{"compound": "TaPd8", "space_group": "I4/mmm, no. 139", "method": "HSE06", "B_0 [GPa]": 190}
{"compound": "Ir2ZnGa", "space_group": "Fm-3m, no. 225", "method": "PET-MAD-S 1.6 (machine-learned potential)", "B_0 [GPa]": 222}
{"compound": "Ti3S", "space_group": "P6322, no. 182", "system": "on the lattice of Zr3S", "method": "SevenNet-0 (machine-learned potential)", "remark": "doubtful: it relaxed to a cell whose proportions differ from the given one's by over 8%", "B_0 [GPa]": 28}
{"compound": "KHgH3", "space_group": "Pm-3m", "method": "vdW-DF3-opt2", "B_0 [GPa]": 45}
{"compound": "PbHOBr", "space_group": "P63mc", "method": "MACE-MPA-0 (machine-learned potential)", "B_0 [GPa]": 38}
{"compound": "Ti3Co7", "space_group": "C2/m, no. 12", "method": "MACE-MPA-0 (machine-learned potential)", "B_0 [GPa]": 186}
{"compound": "Ba2CuAs2", "space_group": "Cmc21, no. 36", "method": "PET-OMat-S (machine-learned potential)", "B_0 [GPa]": 34}
{"compound": "TcOF4", "space_group": "C2/c", "method": "rVV10", "B_0 [GPa]": 18}
{"compound": "Ta5V2", "space_group": "R-3m, no. 166", "method": "PET-OMat-S (machine-learned potential)", "B_0 [GPa]": 180}
{"compound": "BaMg2Ag3", "space_group": "P4/mmm, no. 123", "method": "PET-OMat-S (machine-learned potential)", "B_0 [GPa]": 43}
{"compound": "La2AsBi", "space_group": "P4/mmm, no. 123", "method": "r2SCAN", "B_0 [GPa]": 59}
{"compound": "Mn3FeNi4", "space_group": "P4/mmm, no. 123", "method": "PBEsol", "B_0 [GPa]": 174}
{"compound": "Sc3Au2Zn2Ge2", "space_group": "Cm", "method": "SevenNet-0 (machine-learned potential)", "B_0 [GPa]": 96}
{"compound": "Ba2SrCaP2O", "space_group": "Cmcm", "method": "SevenNet-0 (machine-learned potential)", "B_0 [GPa]": 48}
{"compound": "Hf4GaGeB2", "space_group": "P-6m2, no. 187", "system": "on the lattice of Hf4GaGeC2", "method": "PET-MAD-S 1.6 (machine-learned potential)", "B_0 [GPa]": 145}
{"compound": "PdCu2Li2", "space_group": "R-3m, no. 166", "method": "r2SCAN", "B_0 [GPa]": 77}
{"compound": "Sc5AgS8", "space_group": "F-43m", "method": "SevenNet-l3i5 (machine-learned potential)", "B_0 [GPa]": 71}
{"compound": "ZrIrSi", "space_group": "Pnma, no. 62", "method": "PBEsol", "B_0 [GPa]": 218}
{"compound": "C22H32Se4", "space_group": "P-1", "method": "rVV10", "B_0 [GPa]": 13}
{"compound": "zirconium(IV) sulfide", "space_group": "P63mc, no. 186", "method": "r²SCAN+rVV10", "B_0 [GPa]": 37, "measured": "ZrS2 (P-3m1): bulk modulus 32.7 GPa (powder, synchrotron XRD without pressure medium)"}
{"compound": "V2Ir", "space_group": "I4/mmm", "method": "LDA", "B_0 [GPa]": 283}
{"compound": "Cs3MoO8", "space_group": "I-42m, no. 121", "method": "PET-OMat-S (machine-learned potential)", "B_0 [GPa]": 25}
{"compound": "ZnHgSe2", "space_group": "P-4m2, no. 115", "method": "PBEsol+D3(BJ)", "B_0 [GPa]": 75}
{"compound": "NbCo2B4", "space_group": "Immm", "method": "r2SCAN", "B_0 [GPa]": 304}